| crystal | space group | case | theory | result | observed |
|---|---|---|---|---|---|
| HfPt6Zn | No. 123 | - | r2SCAN meta-GGA | modulus of rigidity (G) 91.9 GPa; Young's modulus of elasticity 245 GPa; negative ratio of transverse to axial strain 0.33; density 19 g/cm3; bulk modulus (K) 241 GPa; universal anisotropy index A^U 0.30 | - |
| Rb3PuO4(OH)2·H2O | No. 14 | - | r2SCAN+U | theoretical Eg 2.51 eV | - |
| trippkeite (CuAs2O4) | - | - | r2SCAN shifted to the HSE06 gap | index of refraction at 589 nm for light polarized perpendicular to the c-axis 1.89; refractive index along the c axis at 589 nm 2.00 | refractive index = 1.9 (in the basal plane, mineral optics in visible light), refractive index = 2.12 (along c, mineral optics in visible light) |
| Sr4Bi6Se13 | No. 11 | - | r2SCAN+rVV10 | dNN(Bi–Se) 2.71 Å; dNN(Sr–Se) 3.00 Å | - |
| CaNiCuZn | R3m | - | r2SCAN meta-GGA | zinc electric field gradient (Vzz) 7.91 ×10²¹ V/m²; electric field gradient asymmetry η at the zinc nucleus 0.00; Zn quadrupolar coupling magnitude 23.3 MHz; highest Zn NQR frequency 7.00 MHz | - |
| BaPdPtIn5 | No. 44 | - | r2SCAN meta-GGA | mean atomic volume 24.5 Å³ per atom | - |
| alpha-Na2S2 | - | - | r2SCAN meta-GGA | mh (∥ ab) 2.3 mₑ; hole effective mass along [001] 0.73 mₑ | - |
| C2H10N2O6P2Zn2 | No. 14 | - | r2SCAN+rVV10 shifted to the HSE06 gap | 589 nm refractive index for polarization 17° off the c-axis 1.59; refractive index at 589 nm for light polarized at 46° to a 1.61; real part of the refractive index for E ∥ b at 589 nm 1.61 | - |
| DyCoSn2 | P-1 | 119Sn Mössbauer spectrum | r2SCAN meta-GGA | ⟨δ⟩ relative to CaSnO3 or SnO2 1.83 mm/s | - |
| Pt2Sb | No. 36 | - | r2SCAN meta-GGA | mean atomic volume 18.4 Å³ per atom | - |
| Nb2VFe5B2 | No. 127 | - | r2SCAN meta-GGA | magnetic moment per atom 0.03 μ_B/atom | - |
| SrAg2InSn | Imm2 | - | r2SCAN meta-GGA | mean atomic volume 25.6 Å³ per atom | - |
| HoRh2Ge2 | No. 139 | - | r2SCAN meta-GGA | electronic DOS at the Fermi energy 0.47 per eV per atom | - |
| FrMgBr3 | No. 194 | - | r2SCAN+rVV10 shifted to the HSE06 gap | photon energy at which the direct absorption coefficient reaches 1 μm⁻¹ 5.53 eV; theoretical energy difference ΔE (absorption onset minus band gap) 0.23 eV; photon energy at which the direct absorption coefficient reaches 10 μm⁻¹ 6.46 eV; direct absorption coefficient at 589 nm 0.00 per μm; ideal solar cell efficiency for a 0.5 μm thick absorber with direct absorption only 0.0 % | - |
| Sr2Pd3AgAl4 | No. 115 | - | r2SCAN meta-GGA | strontium electric field gradient (Vzz) 1.69 ×10²¹ V/m²; electric field gradient asymmetry η at the strontium nucleus 0.14; Sr quadrupolar coupling magnitude 12.5 MHz; highest Sr NQR frequency 2.07 MHz; silver electric field gradient (Vzz) 8.92 ×10²¹ V/m²; electric field gradient asymmetry η at the silver nucleus 0.00 | - |
| CaYIr6B4 | No. 47 | - | r2SCAN meta-GGA | D(EF) with spin-orbit interaction 0.25 per eV per atom; SOC-corrected cohesive energy 6.45 eV/atom | - |
| CaNi5 | No. 74 | - | r2SCAN meta-GGA | mean atomic volume 13.4 Å³ per atom | - |
| CaGe3S4 | Pm | - | r2SCAN+rVV10 | hole eff. mass (b direction) 0.33 mₑ; mh* (11° from a*) 0.53 mₑ; mh at 11° to [001] 1.6 mₑ | - |
| LaPd3Sn2 | C2/m | - | r2SCAN meta-GGA | theoretical Eg 0.00 eV | - |
| ZrTi2Rh4As4 | No. 6 | - | r2SCAN meta-GGA | average net Bader charge per Zr atom 1.72 e; average net Bader charge per Ti atom 1.46 e; average net Bader charge per Rh atom -0.61 e; average net Bader charge per As atom -0.55 e | - |
| NiCo5Te12 | No. 12 | - | r2SCAN+rVV10 | unscreened plasma frequency 3.61 eV; r.m.s. Fermi speed 5.49 ×10⁵ m/s; ρλ 21.6 ×10⁻¹⁶ Ω m²; min. plasma freq. 1.78 eV; largest principal value of ωp 4.26 eV; ρ × λ (best axis) 15.5 ×10⁻¹⁶ Ω m² | - |
| CaBi2O(PO4)2 | No. 62 | - | r2SCAN meta-GGA | mean atomic volume 14.1 Å³ per atom | - |
| MgHfNiPt | No. 216 | - | r2SCAN meta-GGA | mean atomic volume 15.9 Å³ per atom | - |
| Pd9Pt2Zn | No. 123 | - | r2SCAN meta-GGA | Pd-4d N(EF) per eV per Pd atom 1.24; Pt-5d N(EF) per eV per Pt atom 1.32; Zn-3d N(EF) per eV per Zn atom 0.010 | - |